{"formula": "Ag2AuPtLu4", "sg": "No. 166", "xc": "PBEsol", "DOS within ~0.2 eV of EF [states/eV per atom]": 0.528}
{"formula": "YIn2Sc2N5", "sg": "No. 160", "xc": "PET-OMat-S (machine-learned potential)", "remark": "without LO-TO splitting", "highest Γ-point phonon frequency [cm⁻¹]": 597}
{"formula": "NiAs-type PtSb", "case": "input structure in space group P63/mmc", "xc": "r2SCAN", "ΔEf [eV/atom]": -0.4, "lab value": "formation enthalpy -105 kJ/mol (298.15 K, direct synthesis calorimetry)"}
{"formula": "AlGa4InN6", "sg": "No. 156", "case": "under uniaxial strain of -2% in the [0001] direction", "xc": "MS2", "hole effective mass (harmonic mean over directions) [mₑ]": 0.631}